Calculations on Mo (Im-3m) (at 3 GPa) with revPBE yield a density of states within about 0.2 eV of the Fermi level of 0.628 states/eV per atom, a mean Fermi velocity of 7.893 10⁵ m/s, a Drude plasma energy (mean over directions) of 8.636 eV and a resistivity times mean free path, ρλ (mean over directions) of 6.012 10⁻¹⁶ Ω m². In experiments on Mo (Im-3m), the product of resistivity and mean free path is 7.7 10⁻¹⁶ Ω m² (film, 295 K, by Fuchs' model, Fuchs-Sondheimer fit of resistivity against thickness). In experiments on Mo (Im-3m) at ambient pressure, the plasma energy is 7.2 eV (295 K, Drude fit).

With GGA-PBE, we obtain for ordered Sn0.25Ge0.75Se0.25S0.25Te0.5 (Pm) a volume of 26.9 Å³/atom.